Crystal; Symmetry; experiment; Method; Volume [Å³ per atom]
fcc lanthanum; -; volume = 37.13 Å³/atom (diffraction); r2SCAN+SOC; 37.2
In2Al2Ga4As5N3; Pm; -; PBEsol; 18.7
Fe14CoPd; Pm-3m; -; PBE; 11.9
B1 lanthanum antimonide; -; volume = 34.17 Å³/atom (diffraction); MACE-MPA-0 (machine-learned potential); 35.3
cubic palladium diselenide; -; PdSe2 (Pbca): volume = 21.20 Å³/atom (diffraction); PBE; 20.5
RbGeCl3 (rubidium germanium chloride); P21/m; volume = 30.86 Å³/atom (diffraction); r2SCAN; 31.0
HfZrNi2Sn2; R3m; -; LDA; 18.0
SrZn2Ag; P4/mmm; -; PBEsol; 20.7
GeSc2Se2Te2; Imm2; -; PET-OMat-S (machine-learned potential); 26.9
KO3Br; R3m; volume = 16.95 Å³/atom (diffraction); r2SCAN; 16.9
WS3 (tungsten trisulfide); P4/ncc; -; rev-vdW-DF2; 24.2
pyrite-type platinum diantimonide; Pa-3; volume = 22.28 Å³/atom (diffraction); r2SCAN; 22.9
PtCrSb2; P-3m1; -; PBEsol; 20.1
Cs2LiInCl6; P4/mmm; Cs2LiInCl6 (R-3m): volume = 28.02 Å³/atom (diffraction); PET-OMat-S (machine-learned potential); 30.6
GeSiN2O; Cc; -; MACE-MPA-0 (machine-learned potential); 13.2
IrTeSe; Cm; -; PET-OMat-S (machine-learned potential); 22.3
Ta; Im-3m; volume = 18.06 Å³/atom (diffraction); LDA; 17.2
TiFe2C; Fm-3m; -; LDA; 9.2
GeS (germanium monosulfide); R3m; GeS (Pnma): volume = 20.48 Å³/atom (diffraction); PBEsol; 19.2
Heusler TiRu2Al; Fm-3m; -; MACE-MPA-0 (machine-learned potential); 14.3
thortveitite-type Sc2Ge2O7; C2/m; -; SevenNet-l3i5 (machine-learned potential); 12.9
Au2BiSn; P-6m2; -; PBE; 25.3
V3Cr; Fm-3m; -; BLYP; 13.3
InBN2; Cm; -; PBEsol; 11.6